First-principles data

Co2HfGa in P4/mmm, tetragonal was studied in hybrid DFT (HSE06), where its theoretical band gap equals 0.00 eV.
InSe in Pnnm, orthorhombic was studied in PET-OMAD-S (machine-learned potential), where its shear modulus (Hill average) equals 17.47 GPa, its Young's modulus (Hill average) equals 43.90 GPa, its Poisson's ratio (Hill average) equals 0.257, its longitudinal speed of sound in a polycrystal equals 2.913 km/s, its transverse speed of sound in a polycrystal equals 1.667 km/s and its elastic Debye temperature equals 187.1 K. Experiment gives InSe (hexagonal) a Debye temperature of 190 K.
K2SeCl4 in I4/mmm, tetragonal was studied in SevenNet-l3i5 (machine-learned potential), where its volume equals 31.7 Å³ per atom.
Within DFT (PBEsol), PbSnTeSe in P21/m, monoclinic (shear strain of +1.2% between the [100] and [010] directions) is found to have a lowest optical phonon at the zone centre (negative if imaginary) of 31.68 cm⁻¹.
Within rev-vdW-DF2, Mo4Ru in I4/m, tetragonal is found to have a density of states within about 0.2 eV of the Fermi level of 0.982 states/eV per atom.
Within DFT (r2SCAN), Ba2MgMoO6 in Fm-3m, cubic is found to have a lattice constant a of 8.098 Å, a density of 6.140 g/cm³, a mean distance to the nearest neighbour of 2.135 Å and a mean distance from Ba to its 12 nearest neighbours of 2.865 Å. In experiments on it, a = 8.084 Å.
Within DFT (PBEsol), MgGa2Se4 in Fd-3m, cubic is found to have a shear modulus (Hill average) of 20.56 GPa, a Young's modulus (Hill average) of 55.64 GPa, an elastic constant C11 of 73.59 GPa, an elastic constant C12 of 57.99 GPa and an elastic constant C44 of 38.41 GPa.
rutile HfO2 in P42/mnm, tetragonal (ε_biax = +1% in the (001) plane) was studied in DFT (r2SCAN), where its energy relative to the unstrained cell equals 2.849 meV/atom and its mean in-plane stress, positive in tension equals 3.910 GPa.
VAu7 in Fm-3m was studied in hybrid DFT (HSE06), where its net moment equals 0.37 μB per atom.
LaS2 in C2/m was studied in DFT (r2SCAN), where its static permittivity equals 15.1.
Within hybrid DFT (HSE06), Ti3GaB in Cmcm, orthorhombic is found to have a bulk modulus of 140 GPa.
Within hybrid DFT (HSE06), CdZn2S3 in I-4m2, tetragonal (ε_biax = -1.5% in the (001) plane) is found to have a theoretical smallest direct gap of 2.768 eV.
Within M05, Sr2BN2Br in R-3m, rhombohedral is found to have a theoretical band gap of 4.90 eV.
Pt4Pd3Au5 in Cm, monoclinic was studied in hybrid DFT (HSE06), where its density of states within about 0.4 eV of the Fermi level equals 0.555 states/eV per atom.
Zn2Mg2SeTe3 in R3m, rhombohedral (same cell size and shape as Cd2Mg2SeTe3) was studied in DFT (r2SCAN) (remark: without LO-TO splitting), where its top optical phonon equals 255 cm⁻¹.
La3CoSn in Pm-3m, cubic (ε_biax = +1.6% in the (111) plane) was studied in SevenNet-l3i5 (machine-learned potential), where its volume equals 31.4 Å³ per atom.